Computed values

When CrSb2 (I4/mcm) is measured, the saturation moment per atom is 0.4 μB (saturation moment). At the r²SCAN level, marcasite-type chromium diantimonide (remark: not the ground state) shows a magnetic moment per atom of 1.02 μ_B/atom. According to r²SCAN, CeCu2Ge2 [#139] has a magnetic moment per atom of 0.13 μ_B/atom. At the DFT-LDA level, a MnPdTe2(10-10) slab [#164] (thickness t = 3.6 Å) shows a magnetic moment per atom of 0.97 μ_B/atom. At the r²SCAN level, CaBeTiPb2 [#129] shows a magnetic moment per atom of 0.36 μ_B/atom. At the r²SCAN level, a CoAg(11-20) slab [#166] (thickness t = 9.5 Å) shows a magnetic moment per atom of 0.97 μ_B/atom. According to GGA-PBEsol, MnAs2O6 [#162] has a magnetic moment per atom of 0.56 μ_B/atom. According to GGA-PBE, a fcc nickel(111) slab (thickness t = 22.3 Å) has a magnetic moment per atom of 0.62 μ_B/atom. According to RPBE+U, a KMnS2(001) slab [#15] (thickness t = 9.7 Å) has a magnetic moment per atom of 1.00 μ_B/atom.